Calculated properties

We ran PET-MAD-S 1.6 (machine-learned potential) on TaNb₂AsO₁₀ (Pm) (at 8 GPa) and found that its average volume per atom is 12.7 Å³/atom.
We ran PET-OMAD-S (machine-learned potential) on C40 TaSi₂ (P6₄22) and found that its average volume per atom is 14.3 Å³/atom. When it is measured, the volume is 14.47 Å³/atom (diffraction).
We ran PET-OMat-S (machine-learned potential) on B19 MoIr and found that its average volume per atom is 15.0 Å³/atom. When it is measured, the volume is 14.64 Å³/atom (diffraction).
When SnSi₂Ge₃ (P3m1) (under uniaxial strain of -1% in the [0001] direction) is calculated with GFN1-xTB (tight binding), the average volume per atom is 24.5 Å³/atom.